{"compound": "tungsten disulfide (WS₂)", "space_group": "No. 194", "expt.": "volume = 17.68 Å³/atom (diffraction)", "method": "DFT (LDA)", "average volume per atom [Å^3/atom]": 17.1}
{"compound": "Re₂B", "space_group": "No. 140", "method": "PET-OMAD-S (machine-learned potential)", "average volume per atom [Å^3/atom]": 11.4}
{"compound": "nickeline (NiAs)", "space_group": "P63/mmc", "expt.": "volume = 14.07 Å³/atom (diffraction)", "method": "vdW-DF-C09", "average volume per atom [Å^3/atom]": 14.2}
{"compound": "TaNbAsP", "space_group": "Imm2", "method": "DFT-PBEsol", "average volume per atom [Å^3/atom]": 16.3}
{"compound": "matlockite-type BaFCl", "expt.": "volume = 23.56 Å³/atom (diffraction)", "method": "DFT-PBE", "average volume per atom [Å^3/atom]": 24.0}
{"compound": "Ag₇Au₅In₂Sn₂", "space_group": "No. 121", "method": "DFT (LDA)", "average volume per atom [Å^3/atom]": 17.6}
{"compound": "EuAlGa3", "space_group": "I4mm", "method": "DFT-PBE", "average volume per atom [Å^3/atom]": 20.9}
{"compound": "ordered Sn₀.₁₂₅Ge₀.₂₅Si₀.₆₂₅", "space_group": "No. 38", "method": "PET-OMat-S (machine-learned potential)", "average volume per atom [Å^3/atom]": 22.9}
{"compound": "indium(III) telluride (In₂Te₃)", "space_group": "No. 166", "expt.": "In2Te3 (F-43m): volume = 35.18 Å³/atom (diffraction)", "method": "PBE+D4", "average volume per atom [Å^3/atom]": 30.3}
{"compound": "MnFeNi", "space_group": "I4mm", "method": "MEAM (force field)", "average volume per atom [Å^3/atom]": 11.8}
{"compound": "CoFe", "space_group": "No. 38", "expt.": "CoFe (Pm-3m): volume = 11.66 Å³/atom (diffraction)", "method": "DFT-PBE", "average volume per atom [Å^3/atom]": 11.4}
{"compound": "Sb₄Se₃SI₄", "space_group": "No. 6", "method": "PBE+D3(BJ)", "average volume per atom [Å^3/atom]": 30.2}
{"compound": "CuZn2ScS4", "space_group": "I-42m", "method": "DFT-PBEsol", "average volume per atom [Å^3/atom]": 19.7}
{"compound": "W₂VMoSi₈", "space_group": "No. 2", "method": "DFT-PBEsol", "average volume per atom [Å^3/atom]": 13.2}
{"compound": "Ba2HfZrO6", "space_group": "P4/mmm", "method": "DFT-PBEsol", "average volume per atom [Å^3/atom]": 14.5}
{"compound": "Bi₃SbTe₆", "space_group": "No. 6", "method": "PBE+D3(BJ)", "average volume per atom [Å^3/atom]": 33.2}